First-principles data

| formula | symmetry | case | theory | remark | result | measured |
|---|---|---|---|---|---|---|
| TaSn | P213, #198 | - | PBEsol | - | mean density of states in a window of roughly ±0.2 eV centred on EF 0.370 states/eV per atom | - |
| CaLaPt | Cmcm, #63 | - | r²SCAN+rVV10 | - | formation energy from the elements -0.81 eV atom⁻¹ | - |
| BaCdPt2In | F222, #22 | - | PBEsol | doubtful: it relaxed to a cell whose proportions differ from the given one's by over 8% | mean atomic volume 23.3 A^3/atom | - |
| LaInF6 | Fm-3m, #225 | +2% biaxial strain in the (001) plane, other dimensions held | vdW-DF3-opt1 | - | strain energy per atom 10.11 meV per atom; average in-plane normal stress (+ tensile, − compressive) 3.633 GPa | - |
| ordered BiSeI0.5Br0.5 | Pm, #6 | +2.4% uniaxial strain along [001] | DD-r²SCANH | - | calculated band gap 2.13 eV | - |
| CsKPtH2 | R3m | - | TM | - | mean atomic volume 27.9 A^3/atom | - |
| digallium pentatelluride (Ga2Te5) | I4/m, #87 | +2.4% biaxial strain in the (001) plane, other dimensions held | WC | - | strain energy per atom 6.400 meV per atom; average in-plane normal stress (+ tensile, − compressive) 1.113 GPa | - |
| pseudobrookite-type aluminium titanate | - | +1.5% biaxial strain in the (100) plane | r²SCAN | - | lowest zone-centre optic mode frequency (negative when imaginary) 130.4 cm-1; average electronic part of the relative permittivity 3.859; directionally averaged long-wavelength refractive index 1.964 | unstrained Al2TiO5 (Cmcm): refractive index = 2.06 (at 589 nm, greatest principal value) |
| lithium indium ditelluride (LiInTe2) | P-3m1, #164 | -0.75% uniaxial strain along [11-20] | PBEsol | - | strain energy per atom 0.244 meV per atom; uniaxial tensile stress (negative in compression) -0.403 GPa | - |
| SrCu4In | F-43m, #216 | - | LAK | - | mean density of states in a window of roughly ±0.2 eV centred on EF 0.418 states/eV per atom | - |
| Pd2CuSn | I4/mmm, #139 | - | PBEsol | - | mean atomic volume 15.0 A^3/atom | - |
| zinc(II) sulfide (ZnS) | P3m1, #156 | +1% biaxial strain in the (11-20) plane | Stillinger-Weber (force field) | - | mean atomic volume 19.9 A^3/atom | unstrained ZnS (10-layer polytype, P63mc): volume = 19.76 Å³/atom (diffraction) |